| compound | symmetry | system | method | remark | result | lab value |
|---|---|---|---|---|---|---|
| NaZnAsO4 | I-4 | - | r2SCAN | - | volume 14.2 Å³ per atom | - |
| As1 Au1 Ba1 Sr1 | F-43m | - | PBEsol | - | directional harmonic mean hole mass ⟨1/m_h*⟩⁻¹ 0.205 m_0; arithmetic mean of the Voigt and Reuss shear moduli 25.01 GPa; aggregate Young's modulus Y (VRH) 63.21 GPa; elastic constant C11 88.81 GPa; elastic constant C12 22.45 GPa | - |
| Co1 Ge3 Ni2 | P4/mmm | - | HSE06 | - | calculated energy gap 0.00 eV | - |
| Pt8 Ta1 | I4/mmm | +0.8% uniaxial strain along [100] | vdW-DF2 | - | calculated energy gap 0.00 eV | - |
| Hg3 S2 Te2 Zn1 | R3m | on the lattice of CdHg3S2Te2 | HSE06 | - | calculated energy gap 0.00 eV | - |
| F1 Mg1 N1 Sr1 | R3m | - | PBEsol | doubtful | directional harmonic mean hole mass ⟨1/m_h*⟩⁻¹ 1.109 m_0 | - |
| Ca1 Cu2 Sc1 Si2 | P-3m1 | on the lattice of CaScCu2Ge2 | PBEsol | without LO-TO splitting | maximum zone-center phonon frequency (no LO-TO splitting) 317 cm^-1 | - |
| Ba1 P1 | Immm | - | r2SCAN | - | wavenumber of the lowest-lying optical phonon at the Brillouin zone centre (negative if imaginary) 87.30 cm^-1; κ_l,avg (300 K) 4.457 W/m·K; direction-averaged lattice contribution to the thermal conductivity at 300 K with every element isotopically pure 4.469 W/m·K | - |
| Zr2SSeTe2 | P3m1 | at 0.5 GPa | r2SCAN | - | density of states within about 0.2 eV of the Fermi energy 0.133 states/eV per atom | - |
| TiPdCuIn | F-43m | - | PBEsol | - | volume 15.4 Å³ per atom | - |
| orthorhombic CsPbBr3 | - | -1.2% uniaxial strain along [100] | r2SCANh+SOC | - | calculated energy gap 3.27 eV | - |
| Ag2 Ga1 Ti3 | P4/mmm | - | r2SCAN | - | density ρ 7.270 g/cc; nearest-neighbor distance averaged over all atoms 2.795 angstrom; lattice parameter along the a axis 2.834 angstrom; unit-cell edge length c 12.20 angstrom; mean bond length between the Ag site and its 12 nearest neighbours 2.882 angstrom | - |
| Na | Im-3m | -0.75% biaxial strain in the (111) plane | r2SCAN | - | bulk resistivity at room temperature 3.0 μΩ-cm | unstrained Na (bcc, Im-3m): resistivity = 4.2 μΩ cm (273 K) |
| Au1 Be1 Cu1 Se4 Si1 | I-4 | - | HSE06 | - | formation energy from the elements -0.40 eV atom⁻¹ | - |
| O6 Os2 Sr1 | P-31m | +0.5% biaxial strain in the (0001) plane | LDA | - | volume 13.3 Å³ per atom | - |
| Al1 Ga2 P2 Sb1 | I-4m2 | at 1.5 GPa | PBEsol | without LO-TO splitting | maximum zone-center phonon frequency (no LO-TO splitting) 422 cm^-1 | - |
| Hf7Ir | I4/mmm | - | PET-OMat-S (machine-learned potential) | - | elastic constant C44 21.74 GPa; Poisson's ratio (Hill) 0.396; speed of sound (longitudinal, polycrystalline) 3.267 km s⁻¹; S-wave velocity of the polycrystalline material 1.357 km s⁻¹; Debye temperature derived from elastic moduli 166.3 K | - |
| Hf1 Se3 Te1 Zr1 | P3m1 | -2.25% uniaxial strain along [1-100], other dimensions held | HSE06+D3(BJ) | - | calculated energy gap 0.00 eV | - |
| ZrAuGa2 | P4/mmm | at 1.5 GPa | r2SCAN | - | density of states within about 0.2 eV of the Fermi energy 0.342 states/eV per atom; ⟨v_F⟩ 6.771 10⁵ m/s | - |
| Hf1 Na2 O6 S1 | R-3 | - | PBEsol | - | electron effective mass m* 0.54 m_0 | - |
| Bi4 Ca1 O8 Sr1 | Cm | -1.2% biaxial strain in the (100) plane | r2SCAN+D3(BJ) | - | lattice parameter along the a axis 19.26 angstrom; lattice constant b 4.233 angstrom; unit-cell edge length c 5.889 angstrom; density ρ 7.568 g/cc; nearest-neighbor distance averaged over all atoms 2.118 angstrom; shortest center-to-vertex distance in the O coordination polyhedron 2.008 angstrom | - |
| CaMg2S3 | P-3m1 | - | PBEsol | - | elastic constant C13 42.40 GPa; elastic constant C33 134.3 GPa; elastic constant C44 50.12 GPa; Poisson's ratio (Hill) 0.232; speed of sound (longitudinal, polycrystalline) 7.078 km s⁻¹; S-wave velocity of the polycrystalline material 4.179 km s⁻¹ | - |
| N1 Pd1 Zn3 | Pm-3m | on the lattice of PdCu3N | OFR2 | - | density of states within about 0.2 eV of the Fermi energy 0.336 states/eV per atom | - |
| Co1 Sn2 | Fm-3m | - | HSE06 | - | volume 18.9 Å³ per atom | Co1 Sn2 (I4/mcm): volume = 18.42 Å³/atom (diffraction) |